First-principles data

formula & space group & case & method & remark & result & measured \\
\hline
MnNi & R-3m & (0001) biaxial strain, ε = +1.5% & DFT-LDA & - & DOS near E_F (about ±0.2 eV) 1.666 states/eV per atom; mean Fermi speed 2.806 10⁵ m/s; strain energy per atom 8.948 meV/atom; avg. in-plane stress (+ = tension) 9.233 GPa & - \\
In3GaTe4 & I-42m & - & DFT-LDA & without LO-TO splitting & highest Γ-point phonon frequency 203 1/cm & - \\
ZnPd2Ti & P4/mmm & (001) biaxial strain, ε = +3% & GGA-PBEsol & - & length of lattice vector a 3.316 Å; c 5.491 Å; mass per unit volume 8.967 g/cc; mean nearest-neighbour distance 2.716 Å; smallest first-neighbour distance of zinc 2.715 Å; first-shell Zn bond distance (max.) 2.745 Å & - \\
AlGa2In3N6 & P3m1 & - & GGA-PBEsol & doubtful: the differences between the cells may be largely numerical noise or rounding & average electron effective mass 0.08 m₀ & - \\
chalcopyrite zinc germanium diarsenide & I-42d & (001) biaxial strain, ε = +1.5% & r2SCAN meta-GGA & - & atomic volume 22.9 A^3/atom & unstrained ZnGeAs2 (I-42d): volume 22.40 Å³/atom (diffraction) \\
FeCr3In4O8 & R-3m & - & PBE+U & - & maximum site-projected spin moment 4.260 μ_B & - \\
HfSiO4 (hafnium(IV) silicate) & P-3m1 & constrained to the GeSiO4 lattice & HSE06@PBE & - & calculated minimum direct band gap 5.394 eV & - \\
Ge2C & Fd-3m & - & GGA-PBE & - & mass per unit volume 5.782 g/cc; mean nearest-neighbour distance 2.201 Å; length of lattice vector a 8.974 Å; average of the 3 shortest interatomic distances from the Ge site 2.201 Å & - \\